Relaxed structures from a DFT study of interstitial F in Dy2O3 (Ia-3)

They can include metastable forms and reference structures, such as a clean host or a free molecule. Learned potentials proposed many of the starting structures, and made any amorphous part.

A periodic cell (Dy32FO48, charge -1), relaxed in HSE06 with forces of up to 0.11 eV/Å left:
81
Lattice="0 0 -10.5989 0 10.5989 0 10.5989 0 0" pbc="T T T"
Dy 0.091 0.094 -10.514
Dy 2.59 2.953 -10.541
O 3.943 1.394 -9.62
O 6.792 3.936 -9.564
O 1.495 6.673 -9.576
O 9.123 9.248 -9.558
F 1.439 1.438 -9.165
O 9.439 1.525 -9.215
O 0.985 3.943 -9.212
O 6.335 6.806 -9.235
O 4.255 9.114 -9.242
O 6.674 1.029 -9.11
O 3.914 4.252 -9.093
O 9.208 6.355 -9.117
O 1.39 9.438 -9.081
Dy 5.314 2.644 -8.309
Dy 10.588 7.938 -8.291
Dy 8.284 0.001 -7.957
Dy 2.954 0.064 -8.015
Dy 2.297 5.313 -7.959
Dy 7.613 5.295 -7.957
Dy 0.063 2.59 -7.651
Dy 5.279 7.962 -7.618
O 9.24 4.248 -6.818
O 3.93 6.352 -6.799
O 6.662 9.548 -6.805
O 1.393 0.984 -6.661
O 4.252 1.512 -6.691
O 6.353 3.805 -6.676
O 1.041 6.791 -6.668
O 9.539 9.086 -6.667
O 1.512 3.912 -6.354
O 6.794 6.669 -6.352
O 3.786 9.239 -6.357
O 9.115 1.363 -6.349
Dy 5.29 0.001 -5.324
Dy 2.646 2.296 -5.291
Dy 7.962 2.987 -5.325
Dy 0.003 5.281 -5.315
Dy 5.294 5.293 -5.311
Dy 2.648 7.612 -5.307
Dy 7.942 8.283 -5.301
Dy 10.587 10.587 -5.284
O 6.806 1.368 -4.271
O 3.806 3.929 -4.252
O 9.105 6.663 -4.271
O 1.488 9.209 -4.248
O 1.029 1.493 -3.931
O 9.55 3.799 -3.943
O 4.254 6.793 -3.937
O 6.334 9.104 -3.941
O 3.938 1.04 -3.813
O 6.67 4.253 -3.811
O 1.369 6.333 -3.799
O 9.218 9.527 -3.788
Dy 5.297 2.649 -2.991
Dy 0.002 7.95 -2.979
Dy 7.625 0 -2.654
Dy 8.283 5.303 -2.663
Dy 2.316 10.588 -2.664
Dy 2.987 5.279 -2.643
Dy 0.001 2.647 -2.321
Dy 5.303 7.941 -2.322
O 9.248 1.046 -1.485
O 1.363 4.256 -1.491
O 6.665 6.335 -1.5
O 3.939 9.539 -1.516
O 6.356 1.488 -1.397
O 4.248 3.787 -1.364
O 9.528 6.815 -1.388
O 1.047 9.122 -1.357
O 1.526 1.39 -1.166
O 9.088 3.938 -1.066
O 3.801 6.66 -1.056
O 6.815 9.216 -1.076
Dy 7.941 2.313 -0.018
Dy 5.283 5.289 -0.003
Dy 10.588 5.321 -0.017
Dy 7.952 7.624 -0.005
Dy 2.648 8.281 -0.007
Dy 5.321 10.588 -0.017

A periodic cell (Dy32FO48, net moment 1 μB), relaxed in HSE06 with forces of up to 0.16 eV/Å left:
81
Lattice="0 0 -10.5989 0 10.5989 0 10.5989 0 0" pbc="T T T"
Dy 0.098 0.101 -10.505
Dy 2.583 2.949 -10.533
O 3.941 1.383 -9.63
O 6.799 3.936 -9.576
O 1.491 6.677 -9.58
O 9.137 9.257 -9.564
O 9.447 1.534 -9.211
O 0.97 3.938 -9.211
O 6.328 6.809 -9.237
O 4.251 9.13 -9.238
O 6.674 1.028 -9.118
O 3.908 4.24 -9.095
O 9.206 6.352 -9.119
O 1.404 9.449 -9.055
F 1.453 1.426 -9.033
Dy 5.324 2.651 -8.322
Dy 10.589 7.931 -8.296
Dy 3.02 0.02 -8.036
Dy 8.27 0 -7.969
Dy 2.297 5.317 -7.968
Dy 7.602 5.299 -7.968
Dy 0.005 2.654 -7.644
Dy 5.281 7.953 -7.619
O 9.228 4.258 -6.817
O 3.925 6.354 -6.796
O 6.657 9.544 -6.803
O 4.244 1.512 -6.707
O 6.342 3.807 -6.676
O 1.04 6.793 -6.669
O 9.525 9.074 -6.665
O 1.366 1.004 -6.574
O 9.108 1.353 -6.352
O 1.513 3.913 -6.363
O 6.787 6.668 -6.355
O 3.789 9.244 -6.355
Dy 5.302 0.002 -5.314
Dy 2.753 2.378 -5.302
Dy 7.946 2.98 -5.324
Dy 0.004 5.293 -5.311
Dy 5.299 5.307 -5.309
Dy 2.644 7.615 -5.306
Dy 7.917 8.263 -5.3
Dy 10.475 10.508 -5.248
O 6.809 1.366 -4.263
O 9.101 6.661 -4.264
O 1.461 9.21 -4.253
O 3.82 3.953 -4.232
O 1.054 1.501 -4.067
O 9.549 3.795 -3.957
O 4.249 6.797 -3.932
O 6.33 9.102 -3.939
O 3.942 1.065 -3.815
O 6.671 4.255 -3.813
O 1.367 6.332 -3.796
O 9.199 9.506 -3.769
Dy 5.313 2.655 -2.973
Dy 0.006 7.931 -2.958
Dy 8.281 5.3 -2.662
Dy 2.332 10.569 -2.682
Dy 7.618 0.003 -2.641
Dy 2.979 5.293 -2.622
Dy 10.581 2.665 -2.343
Dy 5.299 7.938 -2.317
O 9.263 1.044 -1.495
O 1.356 4.242 -1.497
O 6.664 6.331 -1.498
O 3.932 9.546 -1.523
O 6.364 1.49 -1.393
O 4.235 3.782 -1.356
O 9.522 6.807 -1.382
O 1.05 9.129 -1.35
O 1.525 1.391 -1.199
O 9.111 3.918 -1.086
O 6.813 9.214 -1.076
O 3.801 6.667 -1.047
Dy 7.95 2.312 -0.017
Dy 5.278 5.29 -0.001
Dy 10.594 5.321 -0.018
Dy 7.951 7.627 -0.001
Dy 2.64 8.277 -0.011
Dy 5.333 10.593 -0.029

A periodic cell (Dy32FO48, net moment 1 μB), relaxed in HSE06 with forces of up to 0.13 eV/Å left:
81
Lattice="0 0 -10.5989 0 10.5989 0 10.5989 0 0" pbc="T T T"
Dy 0.013 0.035 -10.551
Dy 5.301 5.302 -10.595
Dy 10.595 5.297 -10.59
Dy 7.963 7.616 -10.594
O 3.815 1.362 -9.58
O 6.787 3.933 -9.55
O 1.502 6.65 -9.568
O 9.115 9.246 -9.558
O 9.478 1.61 -9.282
O 4.303 9.074 -9.263
O 1.035 3.786 -9.218
O 6.355 6.797 -9.229
O 1.503 9.484 -9.225
O 6.662 1.029 -9.095
O 3.923 4.249 -9.099
O 9.243 6.363 -9.088
Dy 5.297 2.645 -8.294
Dy 0.015 7.997 -8.286
Dy 2.296 5.295 -7.954
Dy 7.607 5.308 -7.959
Dy 3.058 10.538 -8.031
Dy 8.304 10.596 -7.927
F 0.095 0.039 -7.693
Dy 10.534 2.663 -7.625
Dy 5.304 7.94 -7.612
O 1.525 1.158 -6.819
O 9.217 4.262 -6.806
O 3.922 6.332 -6.802
O 6.64 9.566 -6.793
O 4.196 1.515 -6.67
O 6.33 3.794 -6.67
O 1.057 6.807 -6.68
O 9.423 8.906 -6.601
O 3.793 9.221 -6.364
O 9.057 1.392 -6.281
O 1.473 3.918 -6.336
O 6.77 6.647 -6.348
Dy 5.283 0.009 -5.299
Dy 7.934 3.01 -5.282
Dy 5.292 5.298 -5.306
Dy 10.582 5.319 -5.308
Dy 2.653 7.602 -5.303
Dy 7.881 8.241 -5.266
Dy 10.535 10.532 -5.331
Dy 2.675 2.374 -5.221
O 6.776 1.385 -4.257
O 1.479 9.227 -4.293
O 3.794 3.942 -4.235
O 9.082 6.66 -4.233
O 1.017 1.479 -3.973
O 9.556 3.813 -3.931
O 4.259 6.797 -3.934
O 6.297 9.133 -3.914
O 3.914 1.067 -3.789
O 6.654 4.268 -3.784
O 1.365 6.347 -3.804
O 9.218 9.561 -3.815
Dy 5.304 2.652 -2.975
Dy 10.586 7.951 -2.995
Dy 7.608 0.009 -2.657
Dy 2.281 10.594 -2.665
Dy 2.981 5.309 -2.637
Dy 8.289 5.298 -2.636
Dy 10.587 2.642 -2.318
Dy 5.303 7.945 -2.309
O 9.235 1.035 -1.503
O 1.368 4.25 -1.501
O 6.679 6.348 -1.486
O 3.922 9.549 -1.528
O 6.33 1.485 -1.389
O 4.253 3.801 -1.365
O 9.56 6.799 -1.364
O 1.02 9.12 -1.396
O 1.5 1.379 -1.055
O 9.099 3.927 -1.054
O 3.82 6.648 -1.064
O 6.814 9.225 -1.058
Dy 2.65 8.269 -0.057
Dy 7.923 2.327 -0.022
Dy 2.648 2.995 -0.003
Dy 5.317 10.588 -0.021

A periodic cell (Dy32FO48, charge +1), relaxed in DD-RSH-CAM with forces of up to 0.40 eV/Å left:
81
Lattice="0 0 -10.5989 0 10.5989 0 10.5989 0 0" pbc="T T T"
Dy 5.261 5.314 -10.588
Dy 7.935 7.655 -10.586
Dy 2.66 8.251 -10.581
Dy 0.166 0.077 -10.546
O 3.998 1.367 -9.614
O 6.747 3.969 -9.562
O 9.784 2.232 -9.488
O 0.077 3.381 -9.547
O 1.482 6.523 -9.546
O 9.141 9.368 -9.528
O 6.338 6.807 -9.22
O 4.269 9.095 -9.225
O 6.831 1.098 -9.139
F 1.493 1.467 -9.088
O 3.791 4.193 -9.099
O 9.212 6.401 -9.119
O 1.404 9.41 -9.074
Dy 5.329 2.643 -8.305
Dy 10.597 7.938 -8.259
Dy 2.975 0.043 -7.994
Dy 7.64 5.295 -7.951
Dy 2.395 5.392 -7.866
Dy 8.221 10.527 -7.876
Dy 5.298 7.955 -7.604
Dy 0.091 2.558 -7.442
O 9.269 4.241 -6.78
O 3.942 6.361 -6.786
O 6.672 9.54 -6.799
O 4.278 1.496 -6.689
O 6.364 3.811 -6.683
O 1.421 0.942 -6.605
O 1.078 6.811 -6.641
O 9.532 9.073 -6.646
O 9.127 1.347 -6.426
O 1.544 3.911 -6.448
O 6.804 6.66 -6.343
O 3.81 9.23 -6.342
Dy 2.683 2.276 -5.272
Dy 7.957 2.99 -5.316
Dy 0.012 5.305 -5.287
Dy 5.31 5.288 -5.293
Dy 2.666 7.638 -5.261
Dy 7.948 8.259 -5.272
Dy 5.297 10.592 -5.294
Dy 0.006 10.553 -5.242
O 6.83 1.36 -4.274
O 3.798 3.927 -4.251
O 9.141 6.676 -4.271
O 1.493 9.204 -4.212
O 9.566 3.799 -3.958
O 1.031 1.504 -3.921
O 4.26 6.78 -3.921
O 6.347 9.096 -3.928
O 3.946 1.035 -3.813
O 6.668 4.237 -3.829
O 1.377 6.332 -3.769
O 9.226 9.519 -3.771
Dy 5.301 2.639 -3.005
Dy 0.01 7.953 -2.96
Dy 8.238 5.339 -2.709
Dy 2.346 10.579 -2.66
Dy 2.984 5.271 -2.628
Dy 7.641 10.594 -2.641
Dy 10.592 2.658 -2.305
Dy 5.298 7.942 -2.312
O 6.652 6.346 -1.47
O 3.936 9.527 -1.471
O 9.244 1.053 -1.421
O 6.333 1.476 -1.417
O 4.256 3.757 -1.353
O 1.377 4.246 -1.405
O 9.5 6.831 -1.382
O 1.048 9.131 -1.318
O 1.548 1.37 -1.176
O 9.021 3.989 -1.184
O 3.788 6.655 -1.053
O 6.822 9.216 -1.076
Dy 7.855 2.428 -0.128
Dy 10.492 5.36 -0.091
Dy 2.664 2.866 -0.011
Dy 5.356 10.563 -0.004

A periodic cell (Dy32FO48, charge -1), relaxed in DD-RSH-CAM:
81
Lattice="0 0 -10.5989 0 10.5989 0 10.5989 0 0" pbc="T T T"
Dy 0.091 0.094 -10.514
Dy 2.589 2.949 -10.539
O 3.942 1.394 -9.616
O 6.79 3.934 -9.562
O 1.493 6.674 -9.574
O 9.124 9.247 -9.555
F 1.438 1.437 -9.166
O 9.439 1.522 -9.215
O 0.989 3.942 -9.211
O 6.337 6.805 -9.234
O 4.252 9.117 -9.24
O 6.675 1.031 -9.112
O 3.913 4.25 -9.095
O 9.208 6.358 -9.118
O 1.39 9.439 -9.084
Dy 5.314 2.645 -8.308
Dy 10.59 7.94 -8.291
Dy 8.284 0.002 -7.957
Dy 2.949 0.066 -8.015
Dy 2.297 5.313 -7.959
Dy 7.614 5.295 -7.958
Dy 0.065 2.589 -7.655
Dy 5.279 7.962 -7.618
O 9.24 4.245 -6.817
O 3.928 6.355 -6.797
O 6.664 9.546 -6.804
O 1.393 0.988 -6.662
O 4.25 1.51 -6.693
O 6.356 3.807 -6.677
O 1.043 6.789 -6.669
O 9.537 9.088 -6.669
O 9.118 1.364 -6.352
O 1.51 3.91 -6.356
O 6.792 6.67 -6.354
O 3.787 9.239 -6.36
Dy 5.29 0.001 -5.324
Dy 2.646 2.296 -5.292
Dy 7.963 2.986 -5.326
Dy 0.003 5.281 -5.315
Dy 5.294 5.292 -5.312
Dy 2.647 7.613 -5.308
Dy 7.942 8.283 -5.302
Dy 10.589 10.587 -5.286
O 6.804 1.369 -4.268
O 9.107 6.664 -4.269
O 3.808 3.927 -4.25
O 1.487 9.208 -4.245
O 1.032 1.491 -3.931
O 9.548 3.801 -3.941
O 4.252 6.791 -3.935
O 6.337 9.106 -3.94
O 3.937 1.042 -3.816
O 6.671 4.25 -3.813
O 1.37 6.336 -3.801
O 9.217 9.526 -3.792
Dy 5.296 2.648 -2.99
Dy 0.001 7.951 -2.978
Dy 8.283 5.302 -2.663
Dy 2.315 10.59 -2.663
Dy 7.626 10.597 -2.653
Dy 2.987 5.279 -2.642
Dy 0.003 2.646 -2.321
Dy 5.302 7.941 -2.322
O 9.246 1.049 -1.484
O 1.365 4.253 -1.488
O 6.666 6.337 -1.499
O 3.937 9.537 -1.514
O 6.359 1.486 -1.397
O 4.246 3.789 -1.365
O 9.528 6.811 -1.389
O 1.05 9.123 -1.358
O 1.523 1.39 -1.165
O 9.09 3.936 -1.068
O 3.803 6.662 -1.057
O 6.812 9.215 -1.077
Dy 7.942 2.313 -0.016
Dy 5.283 5.289 -0.003
Dy 10.588 5.319 -0.015
Dy 7.953 7.625 -0.006
Dy 2.648 8.281 -0.006
Dy 5.319 10.59 -0.017
